DFT results

When monoclinic WTa3S3Se5 (space group Pm, #6) is calculated with PBE+D3(BJ), the formation energy per atom is -0.88 eV per atom.

We ran DFT (PBEsol) on beta-CoAl (on the lattice of CoFe) (remark: doubtful) and found that its ν (Hill average) is 0.242 and its aggregate compressional wave velocity VP is 7.799 km s⁻¹.

We ran PBE+U on orthorhombic Ba2CoGaO5 (space group Ima2, #46) and found that its largest local spin magnetic moment μ_spin is 2.650 Bohr magnetons.

We ran DFT (PBE) on monoclinic Na5AgF6 (space group P2/m, #10) (remark: doubtful) and found that its hole eff. mass (directional harmonic avg.) is 9.235 m₀.

We ran non-SCC DFTB (tight binding) on SiO2 (space group Ima2) (+1.6% biaxial strain in the (001) plane, other dimensions held) and found that its E_strained − E_unstrained is 3.774 meV atom⁻¹ and its half-trace of the in-plane stress tensor (compression negative) is 2.256 GPa.

When RuO2 (space group Pa-3) (at 6 GPa) is calculated with HSEsol, the calculated band gap is 0.00 eV. In the lab, RuO2 (rutile, P42/mnm) at ambient pressure shows a band gap of 0 eV (metallic, no gap).

When trigonal InAl5N6 (space group P3m1, #156) is calculated with mBJ, the calculated band gap is 2.12 eV.

We ran DFT (LDA) on orthorhombic Ag5NiSn2 (space group Pmm2, #25) (+2.4% uniaxial strain along [001], other dimensions held) and found that its ⟨dNN⟩ is 2.767 Å, its shortest center-to-vertex distance in the Sn coordination polyhedron is 2.686 Å and its largest Sn–ligand distance in the first coordination shell is 3.090 Å.

When monoclinic ZrCl4 (space group P2/c, #13) (+2.4% uniaxial strain along [100]) is calculated with HSE06@PBE, the calculated band gap is 5.16 eV.

We ran DFT (PBEsol) on rhombohedral LiPF6 (space group R-3, #148) and found that its min. optical phonon freq. at Γ (imag. as negative) is 82.38 cm-1, its orientationally averaged electronic relative permittivity εr,∞ is 1.923, its long-wavelength index of refraction (isotropic average) is 1.387 and its double refraction (ne − no) is 0.001.

When B20 CoGe (space group P213) (at 10 GPa) is calculated with DFT (LDA), the calculated band gap is 0.00 eV. Experiment gives CoGe (P213) at ambient pressure a band gap of 0 eV (metallic, no gap).

When MoN (space group P-62m) is calculated with DFT (PBE), the formation energy per atom is -0.21 eV per atom. Experiment gives MoN (phase not stated) a formation enthalpy of -17 kcal/mol.

We ran DFT (LDA) on monoclinic MgGeO2 (space group C2/m, #12) (remark: doubtful: it includes the strain energy of another functional's geometry) and found that its formation energy per atom is -1.84 eV per atom.

When lacunar spinel V4AlS8 (space group F-43m, #216) is calculated with DFT (PBE), the net spin moment is 0.38 μB/atom.

When trigonal ordered HgS0.5Se0.5 (space group P3m1, #156) is calculated with DFT (PBEsol) (remark: without LO-TO splitting), the highest optical phonon frequency at Γ is 268 cm-1.

We ran DFT (PBE) on cubic MnRhHg2 (space group Fm-3m, #225) (at 3 GPa) and found that its electronic density of states near the Fermi level (within about 0.2 eV) is 0.646 states/eV per atom, its Fermi velocity averaged over the Fermi surface is 4.790 10⁵ m/s, its spin polarization near the Fermi level is -23.38 % and its largest local spin magnetic moment μ_spin is 3.748 Bohr magnetons.

We ran RPBE on tetragonal WSiO4 (space group P4/mmm, #123) (at 5 GPa) and found that its electronic density of states near the Fermi level (within about 0.2 eV) is 0.557 states/eV per atom.

We ran DFT (PBEsol) on beta-Mg3As2 (space group P-3m1, #164) (+1% biaxial strain in the (10-10) plane) and found that its unit cell dimension c is 6.744 Å, its D_calc is 3.481 g cm⁻³, its ⟨dNN⟩ is 2.659 Å, its shortest center-to-vertex distance in the Mg coordination polyhedron is 2.607 Å, its largest Mg–ligand distance in the first coordination shell is 2.933 Å and its strain component in the direction normal to (10-10) is -0.834 %. In the lab, unstrained Mg3As2 (hexagonal high-temperature modification, P-3m1) shows a = 4.26, c = 6.738 Å. In the lab, unstrained Mg3As2 (phase not stated) shows a density of 3.15 g/cm³ (298 K).

We ran revPBE on rhombohedral GaVGe2 (space group R3m, #160) (on the lattice of InVGe2) and found that its electronic density of states near the Fermi level (within about 0.2 eV) is 0.545 states/eV per atom and its Fermi velocity averaged over the Fermi surface is 3.756 10⁵ m/s.

We ran DFT (r2SCAN) on trigonal In3BN4 (space group P3m1, #156) and found that its V/N is 13.3 A^3/atom.

When hexagonal Mn2InGaO5 (space group P6_3/mmc, #194) is calculated with PBE+U, the calculated gap between occupied and unoccupied bands at the sampled k-points (may overestimate the band gap, reported as 0 below 0.1 eV) is 0.00 eV.

When orthorhombic ordered ZnS0.25Te0.5Se0.25 (space group Pmm2, #25) is calculated with DFT (LDA), the formation energy per atom is -0.55 eV per atom.

When rock salt CrN is calculated with LDA (VWN) (remark: not the ground state), the electronic density of states near the Fermi level (within about 0.2 eV) is 0.957 states/eV per atom, the Fermi velocity averaged over the Fermi surface is 3.045 10⁵ m/s, the spin polarization near the Fermi level is 31.08 % and the largest local spin magnetic moment μ_spin is 1.423 Bohr magnetons. In experiments on it, the ordered moment is 2.4 μB (for Cr, in the orthorhombic phase below the Néel point, by neutron diffraction).

We ran DFT (LDA) on monoclinic SbB3O6 (space group C2, #5) and found that its calculated band gap is 3.66 eV.